{"compound": "NiSnF₆", "space_group": "R-3", "system": "uniaxial strain ε = -2% along [0001]", "method": "LDA", "magnetic moment per atom [μB/atom]": 0.25}
{"compound": "ScFeO₃", "space_group": "R-3c", "method": "PBEsol", "magnetic moment per atom [μB/atom]": 0.20}
{"compound": "L12 CrPd₃", "method": "MS0", "magnetic moment per atom [μB/atom]": 0.00}
{"compound": "Mg2MnHgTe4", "space_group": "P3m1", "system": "on the lattice of Mg2CdHgTe4", "method": "r2SCAN", "magnetic moment per atom [μB/atom]": 0.62}
{"compound": "MnAl", "space_group": "Pm-3m", "system": "+1.6% biaxial strain in the (110) plane, other dimensions held", "method": "PBEsol", "magnetic moment per atom [μB/atom]": 0.93}
{"compound": "Co₂AlSi", "space_group": "Fm-3m", "system": "(110) biaxial strain, ε = +0.8%", "method": "r2SCAN", "magnetic moment per atom [μB/atom]": 0.31}
{"compound": "Zr₃V₃C₅N", "space_group": "P4/mmm", "method": "mTASK", "magnetic moment per atom [μB/atom]": 0.25}
{"compound": "MnCo₃", "space_group": "R-3m", "system": "in the unit cell of RuCo₃", "experiment": "unstrained Co0.75Mn0.25 (alloy, Fm-3m): saturation moment per atom = 0.5 μB (magnetisation)", "method": "r2SCAN", "magnetic moment per atom [μB/atom]": 2.31}
{"compound": "MgTi2Au3", "space_group": "P4/mmm", "method": "HSE06", "magnetic moment per atom [μB/atom]": 0.35}
{"compound": "MnRhCoSi", "space_group": "F-43m", "method": "PBEsol", "magnetic moment per atom [μB/atom]": 1.25}
{"compound": "Mg₂Co₃Ga", "space_group": "R-3m", "system": "(0001) biaxial strain, ε = +1%", "method": "r2SCAN", "magnetic moment per atom [μB/atom]": 0.70}
{"compound": "CoCu", "space_group": "Pm-3m", "method": "HSE06", "magnetic moment per atom [μB/atom]": 1.12}
{"compound": "VMnIn2", "space_group": "F-43m", "method": "HSE06", "magnetic moment per atom [μB/atom]": 2.13}
{"compound": "Au₂CrO₂", "space_group": "P-3m1", "system": "under biaxial strain of +1% in the (0001) plane, other dimensions fixed", "method": "r2SCAN", "remark": "doubtful: the k-mesh, or the interpolation on it, may be too coarse", "magnetic moment per atom [μB/atom]": 0.54}
{"compound": "LaYMn₂Co₂Sb₄", "space_group": "C222", "method": "PBEsol+SOC", "magnetic moment per atom [μB/atom]": 0.70}
{"compound": "Mn₂CuGe", "space_group": "P4/mmm", "method": "HSE06", "remark": "doubtful: it relaxed to a cell whose proportions differ from the given one's by over 8%", "magnetic moment per atom [μB/atom]": 2.13}
{"compound": "Ba2LaRuO6", "space_group": "R-3", "system": "-1% uniaxial strain along [0001]", "method": "r2SCAN", "remark": "not the ground state", "magnetic moment per atom [μB/atom]": 0.30}
{"compound": "Na₃MnH₆", "space_group": "R-3", "system": "(11-20) biaxial strain, ε = -1.2%", "method": "AM05", "magnetic moment per atom [μB/atom]": 0.20}
{"compound": "Nb₂CoNi₃Si₄", "space_group": "C222", "method": "vdW-DF-C09", "magnetic moment per atom [μB/atom]": 0.07}
{"compound": "FeTaF₆", "space_group": "Fm-3m", "method": "HLE17", "magnetic moment per atom [μB/atom]": 0.37}
{"compound": "CoSn₂I₆", "space_group": "C2/m", "system": "in the unit cell of CoPb₂I₆", "method": "M08-SO", "magnetic moment per atom [μB/atom]": 0.33}
{"compound": "Ta₃Mn₂Fe", "space_group": "P4/mmm", "system": "in the unit cell of V₃Mn₂Fe", "method": "optB88-vdW+SOC", "magnetic moment per atom [μB/atom]": 0.05}
{"compound": "ThCr2Si2-type LaCo2P2", "space_group": "I4/mmm", "system": "at 6 GPa", "experiment": "LaCo2P2 (I4/mmm): net moment = 0.184 μB/atom (at 2 K, from Arrott plots of the magnetisation, on a single crystal)", "method": "optB88-vdW", "magnetic moment per atom [μB/atom]": 0.21}
{"compound": "MnGa", "space_group": "Cmcm", "method": "PBEsol", "magnetic moment per atom [μB/atom]": 1.23}
{"compound": "VFeCoGa", "space_group": "F-43m", "method": "PBEsol+SOC", "magnetic moment per atom [μB/atom]": 0.24}
{"compound": "MnPt₈", "space_group": "I4/mmm", "system": "+4.5% shear deformation between [100] and [001]", "method": "PBEsol", "magnetic moment per atom [μB/atom]": 0.49}
{"compound": "orthorhombic CuGeO₃", "space_group": "Pmma", "system": "-1.5% strain along the [010] axis, no transverse cell relaxation", "method": "r2SCAN+D3(BJ)", "remark": "not the ground state", "magnetic moment per atom [μB/atom]": 0.20}
{"compound": "Cr₃Si", "space_group": "Fm-3m", "system": "uniaxial strain ε = +1.6% along [001]", "method": "r2SCAN", "remark": "doubtful", "magnetic moment per atom [μB/atom]": 0.50}
{"compound": "Hf₂ZrVN₄", "space_group": "P4mm", "method": "r2SCAN+SOC", "remark": "not the ground state", "magnetic moment per atom [μB/atom]": 0.01}
{"compound": "VZnSe₂", "space_group": "P-4m2", "method": "rVV10", "magnetic moment per atom [μB/atom]": 0.00}
{"compound": "VPb₂Cl₆", "space_group": "C2/m", "method": "rVV10", "magnetic moment per atom [μB/atom]": 0.33}
{"compound": "Gd2MnFe2", "space_group": "Immm", "method": "v2-sregTM", "remark": "doubtful: the cells may be in different spin or electronic states, so their differences needn't come from the stated change", "magnetic moment per atom [μB/atom]": 2.18}